Computed values

Sn2As2Se (R-3m) by rev-vdW-DF2 -> D(E) averaged from about 0.2 eV below to about 0.2 eV above E_F 0.525 states/eV per atom
HgSnSeTe (P3m1) by SCAN -> D(E) averaged from about 0.2 eV below to about 0.2 eV above E_F 0.244 states/eV per atom
Sc2InS (R-3m), +3% strain along the [1-100] axis, no transverse cell relaxation by DFT-LDA -> D(E) averaged from about 0.2 eV below to about 0.2 eV above E_F 0.493 states/eV per atom, Fermi velocity averaged over the Fermi surface 3.976 10⁵ m/s, energy relative to the unstrained structure 8.080 meV atom⁻¹, uniaxial stress (tension positive) 4.222 GPa
BaSrNi2Sn2 (Cm), +1.5% biaxial strain in the (001) plane, other dimensions held by r2SCAN meta-GGA -> D(E) averaged from about 0.2 eV below to about 0.2 eV above E_F 0.591 states/eV per atom, energy relative to the unstrained structure 3.654 meV atom⁻¹, average in-plane stress (tensile positive) 1.490 GPa
Mg2HfAsO6 (R3) by r2SCAN meta-GGA (remark: doubtful: the average over energy may be far from the value at the Fermi level itself, and can even change the other way) -> D(E) averaged from about 0.2 eV below to about 0.2 eV above E_F 0.359 states/eV per atom
VNi3Se4 (P-42m), +1% equibiaxial strain in (001) by DFT (PBEsol) -> D(E) averaged from about 0.2 eV below to about 0.2 eV above E_F 1.027 states/eV per atom, energy relative to the unstrained structure 0.983 meV atom⁻¹, average in-plane stress (tensile positive) 0.824 GPa
WV2S4Se2 (P3m1) by r2SCAN+rVV10 -> D(E) averaged from about 0.2 eV below to about 0.2 eV above E_F 0.234 states/eV per atom, spin polarization P close to the Fermi level -48.39 %, maximum local spin moment 1.031 Bohr magnetons
TaNiGa (Cmcm), -3% biaxial strain in (010), no Poisson relaxation by EV93 -> D(E) averaged from about 0.2 eV below to about 0.2 eV above E_F 0.413 states/eV per atom
Pt2Si3 (P6_3/mmc), +1% strain along the [11-20] axis, no transverse cell relaxation by OFR2 -> D(E) averaged from about 0.2 eV below to about 0.2 eV above E_F 0.290 states/eV per atom
LaY3Ag2 (P4/mmm), under uniaxial strain of +3.6% in the [110] direction by DFT (PBEsol) -> D(E) averaged from about 0.2 eV below to about 0.2 eV above E_F 1.138 states/eV per atom, energy relative to the unstrained structure 6.625 meV atom⁻¹, uniaxial stress (tension positive) 2.225 GPa
Nb5Ru (P4/mmm), +2% equibiaxial strain in (001) by r2SCAN+rVV10 -> D(E) averaged from about 0.2 eV below to about 0.2 eV above E_F 0.750 states/eV per atom
NbPt8 (I4/mmm) by v2-sregTM -> D(E) averaged from about 0.2 eV below to about 0.2 eV above E_F 0.881 states/eV per atom
D019 Fe3Ge, under uniaxial strain of +2.4% in the [0001] direction by DFT-LDA -> D(E) averaged from about 0.2 eV below to about 0.2 eV above E_F 0.988 states/eV per atom, spin polarization P close to the Fermi level -16.55 %, maximum local spin moment 1.988 Bohr magnetons [measured: unstrained Fe3Ge (hexagonal kagome, Mn3Sn type, P63/mmc): ordered moment = 2 μB (for Fe)]
V6GeGa (Pm-3), under 6 GPa by AM05 -> D(E) averaged from about 0.2 eV below to about 0.2 eV above E_F 1.692 states/eV per atom, maximum local spin moment 0.000 Bohr magnetons
CrRh4 (I4/m) by DFT (PBEsol) -> D(E) averaged from about 0.2 eV below to about 0.2 eV above E_F 1.113 states/eV per atom, spin polarization P close to the Fermi level 11.30 %, maximum local spin moment 1.562 Bohr magnetons
Sc2CoAs (Amm2), -2.4% equibiaxial strain in (010) by HSE06 hybrid DFT -> D(E) averaged from about 0.2 eV below to about 0.2 eV above E_F 0.169 states/eV per atom, Fermi velocity averaged over the Fermi surface 2.173 10⁵ m/s, energy relative to the unstrained structure 15.74 meV atom⁻¹, average in-plane stress (tensile positive) -5.940 GPa
Sc4AuNi2Zn (R-3m) by DFT-LDA -> D(E) averaged from about 0.2 eV below to about 0.2 eV above E_F 0.797 states/eV per atom
V2Hf2C3 (R3m) by SG4 -> D(E) averaged from about 0.2 eV below to about 0.2 eV above E_F 0.531 states/eV per atom
Hg3PbTe4 (Pm-3m) by DFT (PBEsol) -> D(E) averaged from about 0.2 eV below to about 0.2 eV above E_F 0.498 states/eV per atom
La4PdAg3 (Pmm2) by TASK -> D(E) averaged from about 0.2 eV below to about 0.2 eV above E_F 0.742 states/eV per atom
FeNi5Pd (Imm2) by BLYP -> D(E) averaged from about 0.2 eV below to about 0.2 eV above E_F 1.248 states/eV per atom, spin polarization P close to the Fermi level -75.87 %, maximum local spin moment 2.760 Bohr magnetons
EuNiGa6 (P4/mmm) by DFT (PBEsol) -> D(E) averaged from about 0.2 eV below to about 0.2 eV above E_F 0.424 states/eV per atom, shear modulus (VRH average) 42.30 GPa, modulus of elasticity (Hill average) 108.4 GPa, elastic stiffness constant C11 144.8 GPa, elastic stiffness constant C12 38.62 GPa, elastic stiffness constant C13 58.78 GPa
TaZnIn2 (P4/mmm) by DFT (PBEsol) -> D(E) averaged from about 0.2 eV below to about 0.2 eV above E_F 0.629 states/eV per atom, Fermi velocity averaged over the Fermi surface 5.085 10⁵ m/s
MnCo (Pnma) by HSE06 hybrid DFT -> D(E) averaged from about 0.2 eV below to about 0.2 eV above E_F 0.599 states/eV per atom
TaNbPdS6 (Cm) by rVV10 -> D(E) averaged from about 0.2 eV below to about 0.2 eV above E_F 0.156 states/eV per atom
MnZn2InN (P4/mmm), constrained to the MnCo2InN lattice by DFT (PBEsol) -> D(E) averaged from about 0.2 eV below to about 0.2 eV above E_F 0.483 states/eV per atom
Ti3Pd2PtIn3 (P-62m), +3.6% uniaxial strain along [0001], other dimensions held by DFT (PBEsol) -> D(E) averaged from about 0.2 eV below to about 0.2 eV above E_F 0.650 states/eV per atom, spin polarization P close to the Fermi level 8.03 %, maximum local spin moment 0.330 Bohr magnetons, uniaxial stress (tension positive) 4.332 GPa
Ta2Se3 (P21/m), +3% biaxial strain in the (001) plane by HISS -> D(E) averaged from about 0.2 eV below to about 0.2 eV above E_F 0.265 states/eV per atom, energy relative to the unstrained structure 16.26 meV atom⁻¹, average in-plane stress (tensile positive) 3.813 GPa
Ni7Pt2 (P-62m) by r2SCAN meta-GGA -> D(E) averaged from about 0.2 eV below to about 0.2 eV above E_F 1.224 states/eV per atom, spin polarization P close to the Fermi level -74.81 %, maximum local spin moment 0.890 Bohr magnetons
Zr2GaB (R-3m) by MS0 -> D(E) averaged from about 0.2 eV below to about 0.2 eV above E_F 0.441 states/eV per atom, Fermi velocity averaged over the Fermi surface 4.941 10⁵ m/s
TaSi2C3 (P3m1) by r2SCAN+rVV10 -> D(E) averaged from about 0.2 eV below to about 0.2 eV above E_F 0.430 states/eV per atom
InAlAsSb (P4/mmm) by SCAN -> D(E) averaged from about 0.2 eV below to about 0.2 eV above E_F 0.515 states/eV per atom, Fermi velocity averaged over the Fermi surface 7.575 10⁵ m/s